Computed values

| Compound | Space group | Case | lab value | Functional | Average volume per atom [Å3/atom] |
|---|---|---|---|---|---|
| CaLa2ZrO6 | R3 | - | - | DFT (PBEsol) | 14.7 |
| SrPdSb | P-6m2 | - | - | DFT (PBEsol) | 26.2 |
| K2HgTe2 | I4/mmm | - | - | PBEsol+D3(BJ) | 40.7 |
| fct CoPt | - | -2% uniaxial strain along [001] | unstrained CoPt (P4/mmm): volume 13.34 Å³/atom (diffraction) | optB88-vdW | 13.4 |